First-principles data

DFT (PBEsol) predicts that TiZr2Ru in I4/mmm (remark: without LO-TO splitting) has a top optical phonon of 252 cm-1.

r2SCAN+rVV10 predicts that VTe2 in R3m (remark: without LO-TO splitting) has a top optical phonon of 295 cm-1.

r2SCAN meta-GGA predicts that GeSi<sub>5</sub> in C2/m (remark: without LO-TO splitting) has a top optical phonon of 507 cm-1.

rVV10 predicts that β-gallium selenide (-1.5% uniaxial strain along [1-100]) (remark: without LO-TO splitting) has a top optical phonon of 290 cm-1. When unstrained GaSe (hexagonal layered (beta), P63/mmc) is measured, the highest zone-centre phonon is 306.4 cm⁻¹ (single crystal, Raman scattering).